Calculated properties

We ran MACE-MPA-0 (machine-learned potential) on GeSiO4 (C2/m) (at 1.5 GPa) and found that its V/N is 8.8 Å³ per atom.

We ran r2SCAN meta-GGA on InSnAg4 (R3) (under 8 GPa) and found that its V/N is 18.0 Å³ per atom.

We ran PET-OMAD-S (machine-learned potential) on AlIn2As2Sb (Imm2) and found that its V/N is 28.4 Å³ per atom.

When WS3 (Pm-3m) (+1.2% biaxial strain in the (111) plane) is calculated with GGA-PBEsol, the V/N is 25.3 Å³ per atom.

When PbSb2Te4 (R-3m) is calculated with r2SCAN+rVV10, the V/N is 33.3 Å³ per atom.

We ran PET-OMat-S+D3(BJ) (machine-learned potential) on ScSbSe2Te (R3m) and found that its V/N is 26.2 Å³ per atom.

We ran DFT-LDA on Bi3Al2In (P3m1) and found that its V/N is 25.0 Å³ per atom.

When CdMg3Se2Te2 (Pmmm) is calculated with PET-OMat-S (machine-learned potential), the V/N is 24.6 Å³ per atom.

Experiment gives BaSi2 (P-3m1) a volume of 25.20 Å³/atom (diffraction). We ran PET-MAD-S 1.6 (machine-learned potential) on EuGe2-type BaSi2 and found that its V/N is 25.4 Å³ per atom.

We ran GGA-PBE on Cu3Cd3P4 (P-42m) (under 4 GPa) and found that its V/N is 18.8 Å³ per atom.

When Sc2YN3 (I4/mmm) (-1.5% (110) biaxial strain) is calculated with CHGNet 0.3.0 (machine-learned potential), the V/N is 12.6 Å³ per atom.

We ran PET-MAD-S 1.6 (machine-learned potential) on MoSnCu6S8 (Pm) (-1% (001) biaxial strain) and found that its V/N is 18.6 Å³ per atom.

We ran GGA-PBEsol on NiCoFe2 (Pmmm) and found that its V/N is 10.8 Å³ per atom.

When WSTe (P-6m2) (+2.4% (0001) biaxial strain) is calculated with DFT-LDA, the V/N is 21.0 Å³ per atom.

We ran PET-OMat-S (machine-learned potential) on FeCo2 (P-3m1) and found that its V/N is 11.2 Å³ per atom.

When Ru2GeSi (P21) (+0.75% [010] uniaxial strain) is calculated with GGA-PBE, the V/N is 14.0 Å³ per atom.